Simulation summary

formula  space group  case  theory  remark  result  measured
Ga2Al2PAs3  P-4m2, tetragonal  -  DFT (r2SCAN)  -  length of lattice vector a 3.978 angstrom; cell length c 11.22 angstrom; density 4.199 g/cm³; average distance from each atom to its closest neighbor 2.427 angstrom; shortest Al–X distance (X in the first shell) 2.396 angstrom; distance from Al to its farthest first-shell neighbor 2.446 angstrom  -
MnPtGa  P63/mmc, hexagonal  -1.6% equibiaxial strain in (0001)  optB86b-vdW  -  net magnetization 1.13 Bohr magnetons per atom  unstrained MnPtGa (Ni2In type, P63/mmc): saturation moment per atom 1.05 μB (powder, magnetometry)
Pb2AlNbO6  Amm2  -  DFT (r2SCAN)  doubtful: it includes the strain energy of another functional's geometry  formation enthalpy -2.36 eV atom⁻¹  -
GeS  -  atomically thin sheet  HSE06@PBE  -  calculated minimum direct band gap 2.607 eV  -
LiCrNbO4  Imma  -  MACE-MPA-0 (machine-learned potential)  doubtful: it relaxed to a cell whose proportions differ from the given one's by over 8%  atomic volume 11.3 Å³/atom  -
Pb3Se2Te  C2/c  -0.8% biaxial strain in the (100) plane  GFN1-xTB (tight binding)  -  E_strained − E_unstrained 0.916 meV atom⁻¹; mean in-plane stress (negative in compression) -0.679 GPa  -
TaNbN2  Cm, monoclinic  -  revPBE  -  calculated band gap 0.00 eV  -
Ni2GaAs  Pmn21, orthorhombic  ε = +2% along [010], all other strain components zero  DFT (LDA)  -  N(E) within ~0.2 eV of EF 0.405 states/eV per atom  -
Zr2InB  P63/mmc, hexagonal  using the Zr2InC cell parameters  DFT (r2SCAN)  -  average distance from each atom to its closest neighbor 2.537 angstrom; mean B-site bond distance (CN = 6) 2.338 angstrom  -
Cu4TiS4  I-42m, tetragonal  -4.5% equibiaxial strain in (001)  GLLB-SC  doubtful  hole eff. mass (directional harmonic avg.) 1.327 mₑ  -
InBPSb  R3m  -  PET-OMAD-S (machine-learned potential)  without LO-TO splitting  highest phonon wavenumber at q = 0 (without LO–TO splitting) 679 cm⁻¹  -
Y2ScInN4  Cm, monoclinic  +2% (001) biaxial strain, out-of-plane dimension fixed  DFT-PBEsol  -  average distance from each atom to its closest neighbor 2.317 angstrom; shortest In–X distance (X in the first shell) 2.347 angstrom; distance from In to its farthest first-shell neighbor 2.550 angstrom  -
V2Co3Cu3  C2/m, monoclinic  under uniaxial strain of -4.5% in the [001] direction  DFT (LDA)  -  N(E) within ~0.2 eV of EF 0.635 states/eV per atom  -
Ga6N3P2As  P3m1, trigonal  -1.2% equibiaxial strain in (0001)  DFT (LDA)  -  N(E) within ~0.4 eV of EF 0.080 states/eV per atom  -
Hf3Se5Te  P3m1  -  r2SCAN+rVV10  doubtful  N(E) within ~0.2 eV of EF 0.081 states/eV per atom  -
GdFePt  Imma, orthorhombic  -  PET-OMat-S (machine-learned potential)  -  bulk modulus B 127 GPa  -